Ti5Ga4 (space group P63/mcm), -2.4% biaxial strain in the (0001) plane, other dimensions held | DFT (PBEsol) | average DOS within approximately ±0.4 eV of the Fermi level: 1.006 states/eV per atom | E_strained − E_unstrained: 19.25 meV per atom | average of the two in-plane principal stresses (tension taken as positive): -8.909 GPa
HfWC (space group P3m1) | DFT (r2SCAN) (remark: doubtful: it includes the strain energy of another functional's geometry) | enthalpy of formation: -0.49 eV per atom
Ga3V3N8 (space group Pm) | DFT (r2SCAN) | hole effective mass mh* harmonically averaged over directions: 1.496 m_e
Sr2ZrTiO6 (space group P4mm) | DFT (PBEsol) | structural energy difference relative to the Amm2 form: 2.97 meV per atom
ordered WSe1.75S0.25 (space group Cm), applied [001]–[010] shear of +1.5% | PBE+D3(BJ) (remark: doubtful) | average electron effective mass: 0.45 m_e
SnGe4S2Se3 (space group R3m), under biaxial strain of +1% in the (10-10) plane | PET-OMat-S (machine-learned potential) | E_strained − E_unstrained: 0.719 meV per atom | average of the two in-plane principal stresses (tension taken as positive): 0.497 GPa
MgZn2Se3 (space group Imm2) | SevenNet-l3i5 (machine-learned potential) | cell volume per atom: 24.8 Å3/atom
Sc4GeAlC2 (space group P-6m2), uniaxial strain ∥ [0001]: -3% | DFT (PBE) | cell volume per atom: 16.9 Å3/atom
LiInSe2 (space group P-4m2) | optB88-vdW (remark: without LO-TO splitting) | highest phonon wavenumber at q = 0 (without LO–TO splitting): 362 cm⁻¹
Cu3In2AlO6 (space group C2/m) | DFT (PBEsol) | minimum optical phonon frequency ω_min at the Γ point (imaginary modes negative): 81.03 cm⁻¹
CdMgSSe (space group P3m1) | PET-OMat-S+D3(BJ) (machine-learned potential) (remark: without LO-TO splitting) | highest phonon wavenumber at q = 0 (without LO–TO splitting): 339 cm⁻¹
Ti3VB4 (space group Pm), under biaxial strain of +2% in the (001) plane | DFT (PBE) | lattice parameter along the a axis: 4.600 Å | length of lattice vector b: 3.084 Å | c lattice constant: 5.957 Å | theoretical density: 4.673 g/cm^3 | average nearest-neighbor distance: 2.076 Å | smallest first-neighbour distance of vanadium: 2.290 Å
Li3Ti8O16 (space group P-4m2) | DFT (r2SCAN) | average DOS within approximately ±0.4 eV of the Fermi level: 0.287 states/eV per atom
Sn2SiGeS8 (space group Pmmm) | DFT (r2SCAN) | average DOS within approximately ±0.4 eV of the Fermi level: 0.129 states/eV per atom
HAlO2, two-dimensional structure, uniaxially strained in-plane by +2.4%, normal to a shortest lattice vector, remaining dimensions unchanged | DFT (PBE) | E_vac − E_CBM: 1.46 eV
2H-Si0.5Ge0.5 | hybrid DFT (HSE06) | computed electronic band gap: 1.03 eV [experimental value: Si0.5Ge0.5 (alloy, amorphous): optical gap = 1.45 eV (film, hydrogenated a-Si,Ge:H, about 50 at.% Ge, glow discharge, Tauc plot)]
AlB5N5P (space group Cm) | GFN1-xTB (tight binding) | computed minimum direct band gap: 0.240 eV
Au5Ag2 (space group R-3m), under biaxial strain of +1.5% in the (0001) plane | DFT (LDA) | average DOS within approximately ±0.2 eV of the Fermi level: 0.294 states/eV per atom
K2S3 (space group Cmc2_1), under biaxial strain of +1.5% in the (001) plane | DFT (PBEsol) | maximum first-shell bond length around potassium: 3.593 Å | lattice strain Δd/d0 of the (001) planes: -1.028 %
Al2Te3 (space group P-3m1), uniaxial strain ∥ [11-20]: +1.2% | PBE+D3(BJ) | lattice parameter along the a axis: 3.982 Å | c lattice constant: 9.647 Å | theoretical density: 5.434 g/cm^3 | average nearest-neighbor distance: 2.736 Å | smallest first-neighbour distance of aluminum: 2.686 Å | maximum first-shell bond length around aluminum: 2.967 Å [experimental value: unstrained Al2Te3 (hexagonal, P63mc): density = 4.5 g/cm³]
beta-SiC | Tersoff (force field) | cell volume per atom: 10.4 Å3/atom [experimental value: volume = 10.35 Å³/atom (diffraction)]
Pt10AuAlP2 (space group Pmmm), under biaxial strain of +0.75% in the (001) plane | DFT (PBE) | cell volume per atom: 15.7 Å3/atom
HgCdSTe (space group P3m1), +1.5% uniaxial strain along [11-20] | PET-OMAD-S (machine-learned potential) (remark: without LO-TO splitting) | highest phonon wavenumber at q = 0 (without LO–TO splitting): 236 cm⁻¹
GeSi5 (space group Imm2), at 2 GPa | DFT (LDA) | minimum optical phonon frequency ω_min at the Γ point (imaginary modes negative): 115.8 cm⁻¹